{"compound": "Heusler ScPd2In", "method": "r2SCAN+D3(BJ)-ATM", "average volume per atom [Å3/atom]": 17}
{"compound": "orthorhombic LaScSe3", "space_group": "Pnma", "method": "DFT-HSE06", "computed bandgap [eV]": 2.3}
{"compound": "monoclinic InAlB2N4", "space_group": "Pm", "method": "DFT-PBEsol", "remark": "without LO-TO splitting", "highest phonon wavenumber at q = 0 (without LO–TO splitting) [cm-1]": 1070}
{"compound": "tetragonal Mg5S4Te", "space_group": "I-4m2", "system": "+2.25% (001) biaxial strain, out-of-plane dimension fixed", "method": "DFT-HSE06", "mean nearest-neighbor separation [Å]": 2.535, "d_min(Te–first shell) [Å]": 2.770, "longest Te bond length in the first coordination shell [Å]": 2.770}
{"compound": "BaAuO4", "space_group": "P-1", "system": "on the lattice of BaCuO4", "method": "DFT-r2SCAN", "lowest optical-branch frequency at the BZ center (negative for an imaginary mode) [cm-1]": 70.76}
{"compound": "trigonal Ag3Te2", "space_group": "P-3m1", "method": "DFT (LDA)", "lowest optical-branch frequency at the BZ center (negative for an imaginary mode) [cm-1]": 75.41}
{"compound": "tetragonal AgZn2GaSe4", "space_group": "I-42m", "method": "DFT-r2SCAN", "E_form [eV atom⁻¹]": -0.7}
{"compound": "tetragonal EuFCl", "space_group": "P4/nmm", "method": "DD-PBE0", "net spin moment [μB per atom]": 2.3}
{"compound": "Mo2Pd5Ir", "space_group": "Amm2", "method": "DFT-HSE06", "remark": "without LO-TO splitting", "highest phonon wavenumber at q = 0 (without LO–TO splitting) [cm-1]": 239}
{"compound": "rhombohedral BaSrPdMg", "space_group": "R3m", "method": "DFT-PBEsol", "electron-phonon resistivity at 300 K [uOhm cm]": 44}
{"compound": "rhombohedral KAsTe2", "space_group": "R3m", "method": "DFT-PBEsol", "Debye temperature derived from elastic moduli [K]": 201.4}
{"compound": "MgAl2O4 spinel", "measured": "volume = 9.87 Å³/atom (diffraction)", "method": "r2SCAN+D3(BJ)-ATM", "average volume per atom [Å3/atom]": 9}
{"compound": "hexagonal CaPd5", "space_group": "P6/mmm", "method": "PET-OMAD-S (machine-learned potential)", "bulk modulus K [GPa]": 135}
{"compound": "tetragonal Ni4ZnAl3", "space_group": "P4/mmm", "method": "DFT (LDA)", "average volume per atom [Å3/atom]": 11}
{"compound": "tetragonal Zr2VZn", "space_group": "P4/mmm", "system": "keeping the Ti2VZn lattice", "method": "AM05", "DOS near E_F (about ±0.2 eV) [states/eV per atom]": 1.038, "average Fermi velocity [10⁵ m/s]": 3.232}
{"compound": "rhombohedral Sc2ZnAl3", "space_group": "R-3m", "method": "DFT (LDA)", "average volume per atom [Å3/atom]": 17}
{"compound": "orthorhombic CaF2", "space_group": "Pnnm", "method": "r2SCAN+D4", "relative energy (fluorite-type polymorph taken as zero) [meV atom⁻¹]": 88.34}
{"compound": "Y4AsS3", "space_group": "I4/mmm", "system": "on the lattice of Y4SbS3", "method": "DFT-PBEsol", "electron-phonon resistivity at 300 K [uOhm cm]": 26}
{"compound": "hexagonal NaBeBi", "space_group": "P63/mmc", "method": "DFT-r2SCAN", "computed lowest direct band-gap energy E_dir [eV]": 1.240}
{"compound": "tetragonal MgCdSn2P4", "space_group": "I-4", "method": "DFT-PBEsol", "average electron effective mass [m0]": 0.09}
{"compound": "trigonal Eu3Mg2Cu2P4", "space_group": "P-3m1", "system": "keeping the Ba3Mg2Cu2P4 lattice", "method": "DFT-r2SCAN", "net spin moment [μB per atom]": 1.9}
{"compound": "rhombohedral CuYTe2", "space_group": "R3m", "method": "r2SCAN+D3(BJ)", "remark": "without LO-TO splitting", "highest phonon wavenumber at q = 0 (without LO–TO splitting) [cm-1]": 229}
{"compound": "monoclinic Sn6Se2TeS3", "space_group": "C2", "method": "r2SCAN+SOC", "remark": "doubtful: the cells may differ in a second way, such as a distortion that only some of them made, so their differences needn't come from the stated change", "average volume per atom [Å3/atom]": 27}
{"compound": "rhombohedral GaAu2Sb", "space_group": "R-3m", "method": "PET-OMAD-S (machine-learned potential)", "remark": "doubtful: it relaxed to a cell whose proportions differ from the given one's by over 8%", "bulk modulus K [GPa]": 102}
{"compound": "trigonal NaLiZrF6", "space_group": "P312", "method": "r2SCAN+D3(BJ)", "low-frequency dielectric constant": 8}
{"compound": "tetragonal In2AlP2As", "space_group": "I-4m2", "system": "biaxial ε_∥ = +1.6%, (001) plane", "method": "PET-OMAD-S+D3(BJ) (machine-learned potential)", "average volume per atom [Å3/atom]": 24}
{"compound": "orthorhombic ZnSc2In", "space_group": "Cmcm", "method": "DFT-HSE06", "remark": "doubtful: the cells may differ in a second way, such as a distortion that only some of them made, so their differences needn't come from the stated change", "DOS near E_F (about ±0.2 eV) [states/eV per atom]": 0.528}
{"compound": "hexagonal SrAuSb", "space_group": "P-6m2", "method": "DFT-HSE06", "remark": "without LO-TO splitting", "highest phonon wavenumber at q = 0 (without LO–TO splitting) [cm-1]": 154}
{"compound": "orthorhombic SnPbGe2", "space_group": "Pmc21", "system": "+1.6% (001) biaxial strain, out-of-plane dimension fixed", "method": "r2SCAN+rVV10", "DOS near E_F (about ±0.2 eV) [states/eV per atom]": 0.070, "total energy per atom referenced to zero strain [meV atom⁻¹]": 5.782, "⟨σ_∥⟩ (tension positive) [GPa]": 1.887}
{"compound": "cubic Au", "space_group": "Im-3m", "measured": "Au (Fm-3m): volume = 16.96 Å³/atom (diffraction)", "method": "SCAN", "average volume per atom [Å3/atom]": 17}
{"compound": "tetragonal Fe4CoGa", "space_group": "P4/mmm", "method": "DFT (LDA)", "DOS near E_F (about ±0.4 eV) [states/eV per atom]": 1.038, "spin polarisation near the Fermi level [%]": -31.24, "maximum local spin moment [μB]": 2.553}
{"compound": "D019 WCo3", "space_group": "P63/mmc", "system": "-3% biaxial strain in the (0001) plane, other dimensions held", "method": "DFT-r2SCAN", "remark": "without LO-TO splitting", "highest phonon wavenumber at q = 0 (without LO–TO splitting) [cm-1]": 343}